PET-MAD-S 1.6 (machine-learned potential) run on Sc6InN7 (space group R-3m), at 2 GPa finished: mean atomic volume = 11 Å³/atom
PET-OMAD-S (machine-learned potential) run on Ta4C3N (space group Pm-3m) finished: mean atomic volume = 11 Å³/atom
DFT-PBEsol run on Fe2PtNi9 (space group P4/mmm), +1% biaxial strain in the (001) plane finished: mean atomic volume = 11 Å³/atom
DFT (r2SCAN) run on HfAgGa2 (space group P4/mmm), +3% (001) biaxial strain finished: mean atomic volume = 18 Å³/atom
DFT-PBE run on GeO2 (space group I41/amd) finished: mean atomic volume = 11 Å³/atom; vs observed: GeO2 (P42/mnm): volume 9.26 Å³/atom (diffraction)
PW91 run on rock-salt SnSe finished: mean atomic volume = 28 Å³/atom; vs observed: volume 27.27 Å³/atom (diffraction)
PET-MAD-S 1.6 (machine-learned potential) run on CoNiSi4 (space group C2/m) finished: mean atomic volume = 13 Å³/atom
PW91 run on BaReSbBi (space group I4/mmm) finished: mean atomic volume = 30 Å³/atom
DFT-PBE run on MnCdZn2O4 (space group Pm) finished: mean atomic volume = 14 Å³/atom
DFT-PBEsol run on Ba3Al2Si2 (space group Immm), +3% (100) biaxial strain finished: mean atomic volume = 32 Å³/atom; vs observed: unstrained Ba3Al2Si2 (Immm): volume 29.86 Å³/atom (diffraction)
DFT-PBE run on HfTiO4 (space group Pmn21), at 6 GPa finished: mean atomic volume = 11 Å³/atom
MACE-MPA-0 (machine-learned potential) run on Ti5Ga4 (space group P63/mcm), +2% uniaxial strain along [0001] finished: mean atomic volume = 16 Å³/atom; vs observed: unstrained Ti5Ga4 (P63/mcm): volume 16.21 Å³/atom (diffraction)
MACE-MPA-0 (machine-learned potential) run on hcp Sc finished: mean atomic volume = 24 Å³/atom; vs observed: volume 24.81 Å³/atom (diffraction)
DFT (r2SCAN) run on W6RhPt (space group P4/mmm), -1% (001) biaxial strain finished: mean atomic volume = 15 Å³/atom
PET-OMat-S (machine-learned potential) run on SnSi4CGe4 (space group R3m) finished: mean atomic volume = 21 Å³/atom
DFT-PBE run on BaZrSi3O9 (space group P-6c2), -1.5% (0001) biaxial strain finished: mean atomic volume = 14 Å³/atom
GFN1-xTB (tight binding) run on Ga5PAs4 (space group R3m) finished: mean atomic volume = 24 Å³/atom
PET-MAD-S 1.6 (machine-learned potential) run on ZrTiN2 (space group R-3m), +1.6% (0001) biaxial strain finished: mean atomic volume = 11 Å³/atom
DFT-PBEsol run on GaBAs2 (space group R3m) finished: mean atomic volume = 18 Å³/atom
DFT-PBEsol run on CdSi2 (space group R-3m) finished: mean atomic volume = 20 Å³/atom
revPBE+D3(BJ) run on alpha-Li3Sb finished: mean atomic volume = 17 Å³/atom; vs observed: volume 19.88 Å³/atom (diffraction)
PET-OMat-S (machine-learned potential) run on RuNbO4 (space group Cmmm), at 15 GPa finished: mean atomic volume = 11 Å³/atom
DFT-PBE run on Ba4Cu2O3S3 (space group Cm) finished: mean atomic volume = 22 Å³/atom
DFT-PBE run on Al3PAs2 (space group C222) finished: mean atomic volume = 23 Å³/atom
PET-OMAD-S (machine-learned potential) run on PdNiGe2 (space group P21/m), +1.5% biaxial strain in the (010) plane finished: mean atomic volume = 15 Å³/atom
DFT (LDA) run on CsCl-type LiPb finished: mean atomic volume = 21 Å³/atom; vs observed: volume 21.84 Å³/atom (diffraction)
PET-OMAD-S (machine-learned potential) run on Cd2Zn2S3Se (space group P3m1), +1.5% biaxial strain in the (0001) plane finished: mean atomic volume = 23 Å³/atom
RPBE run on AuPdIn (space group F-43m) finished: mean atomic volume = 22 Å³/atom
DFT (LDA) run on WMo3N4 (space group P-6m2), uniaxial strain ∥ [1-100]: +3% finished: mean atomic volume = 10 Å³/atom
PW91 run on GaAlAsSb (space group C2/m) finished: mean atomic volume = 22 Å³/atom
PET-OMat-S+D3(BJ) (machine-learned potential) run on Ga4TeSe3 (space group P3m1), at 3 GPa finished: mean atomic volume = 24 Å³/atom
PET-OMat-S (machine-learned potential) run on Si2CGe (space group R3m), uniaxial strain ∥ [0001]: +1.5% finished: mean atomic volume = 15 Å³/atom